Calculations on a 2D sheet of monoclinic HgPBr (space group No. 8) (1L nanosheet) with PBE+D3(BJ) (remark: doubtful) yield a work function of 3.41 eV.
With rev-vdW-DF2, we obtain for a sheet of C (space group Fmmm) (3 layers) (remark: doubtful) a work function of 4.45 eV. Measurements on C (graphene, P63/mmc) find a work function of 4.6 eV (monolayer).
With PBE+D3, we obtain for the ε-SnAg$_{3}$ (100) surface (film thickness 12.2 Å) a work function of 4.45 eV.
Calculations on the tetragonal FeRuTaSc (110) surface (space group No. 99) (film thickness 6.6 Å) with PBEsol yield a work function of 4.37 eV.
Calculations on the monoclinic Ni$_{2}$PdCo (010) surface (space group No. 12) (film thickness 3.9 Å) with PBE yield a work function of 4.50 eV.
Calculations on a thin film exposing the (10-11) face of Sb (thickness ≈ 11 Å, In substituted for the outermost Sb) with PBEsol (remark: doubtful: a label or description may not fit the structure that was computed) yield a work function of 3.55 eV.
Calculations on the orthorhombic Al$_{4}$TaTi (010) surface (space group No. 38) (film thickness 3.9 Å) with r2SCAN+SOC yield a work function of 4.18 eV.
Calculations on the (010) surface of PdNiGe2 (space group Pmc21) (6.0 Å film) with r2SCAN yield a work function of 4.18 eV.
With PBEsol, we obtain for the (0001) surface of Nb3Te4 (space group P63/m) (3.6 Å film) a work function of 4.26 eV.
Calculations on a (001) film of YN (about 12 Å thick, with La for the outermost Y) with LDA yield a work function of 2.19 eV.
With PBEsol, we obtain for the tetragonal MoTiN (110) surface (space group No. 109) (film thickness 5.9 Å) a work function of 3.60 eV.
Calculations on the (001) surface of Ti3Te4 (space group C2/m) (18.6 Å film) with PBE yield a work function of 4.56 eV.
Calculations on the orthorhombic ordered W$_{0.8}$Mo$_{0.2}$ (010) surface (space group No. 69) (film thickness 6.7 Å) with optB88-vdW yield a work function of 4.64 eV.
Calculations on the hexagonal NbZrN$_{2}$ (11-20) surface (space group No. 187) (film thickness 6.1 Å) with PBE yield a work function of 3.74 eV.
With optB88-vdW, we obtain for the tetragonal RhNb (110) surface (space group No. 123) (film thickness 10.0 Å) a work function of 4.55 eV.
With LDA, we obtain for the (110) surface of NiAs2 (space group Fm-3m) (8.3 Å film) a work function of 4.91 eV.
Calculations on the hexagonal ordered Zr$_{0.5}$Ti$_{0.5}$N (11-20) surface (space group No. 187) (film thickness 4.6 Å) with PBEsol yield a work function of 3.52 eV.
With WC, we obtain for a 2D sheet of monoclinic MoReS$_{2}$Se$_{2}$ (space group No. 12) (2 layers thick) a work function of 4.55 eV.
Calculations on the cubic Ga$_{2}$Au (111) surface (space group No. 225) (film thickness 14.1 Å) with PBE yield a work function of 4.28 eV.
With PBE, we obtain for the (001) surface of SnGe (space group Pmma) (18.5 Å film, hydrogen-capped) a work function of 4.40 eV.
Calculations on a sheet of GeSb2Te4 (space group R3m) (2 layers) with LDA (remark: doubtful) yield a work function of 5.37 eV.
With LDA, we obtain for the tetragonal Ta$_{2}$N (110) surface (space group No. 141) (film thickness 7.7 Å) a work function of 3.44 eV.
With LDA, we obtain for the rhombohedral GaAlAsBi (11-20) surface (space group No. 160) (film thickness 6.3 Å) a work function of 4.87 eV.
With PBEsol, we obtain for the tetragonal Ta$_{2}$Zr (100) surface (space group No. 139) (film thickness 6.7 Å) a work function of 3.74 eV.